BeCdSi₂As₄ in I4̄, #82 (-2.25% uniaxial strain along [001]) was studied in TPSSh, where its average volume per atom equals 21 Å³/atom.

NbSSe in P3m1, #156 was studied in rVV10, where its average volume per atom equals 22 Å³/atom.

Within PBEsol, BaSrO₄ in Pmmn, #59 (2 + 2 superlattice) is found to have an average volume per atom of 16 Å³/atom.

CrB-type YCo was studied in PBEsol, where its average volume per atom equals 19 Å³/atom.

Within MS-PBEl, Heusler FeCo₂Ge (+1.2% uniaxial strain along [110]) is found to have an average volume per atom of 12 Å³/atom.

Rh₂Ni₂Mg₃In in Fmmm, #69 (+1.5% biaxial strain in the (100) plane) was studied in r2SCAN, where its average volume per atom equals 15 Å³/atom.

Within LDA, lithium hydrosulfide in Ama2, #40 is found to have an average volume per atom of 14 Å³/atom. Measurements on LiHS (Ama2) find a volume of 15.90 Å³/atom (diffraction).

zinc-blende gallium antimonide in F4̄3m, #216 was studied in PBEsol, where its average volume per atom equals 29 Å³/atom.

Within OFR2, LiAgTa2O6 in R3 is found to have an average volume per atom of 11 Å³/atom.

Within LDA, MgRh₂In in Fm3̄m, #225 is found to have an average volume per atom of 15 Å³/atom.

Within r2SCAN+SOC, Mo₂AlC MAX phase is found to have an average volume per atom of 13 Å³/atom.

MgSc₂Ti in P4/mmm, #123 was studied in LDA, where its average volume per atom equals 20 Å³/atom.

Within SevenNet-l3i5 (machine-learned potential), Rb₅AgC₂O₆F₂ in Pm, #6 is found to have an average volume per atom of 20 Å³/atom.

BaCuSn₃ in I4mm, #107 (+0.5% biaxial strain in the (100) plane) was studied in PBEsol, where its average volume per atom equals 26 Å³/atom.

YAg2Al3 in P6/mmm was studied in TPSS, where its average volume per atom equals 19 Å³/atom.

Within PBEsol, YZrLi₂ in Fm3̄m, #225 is found to have an average volume per atom of 21 Å³/atom.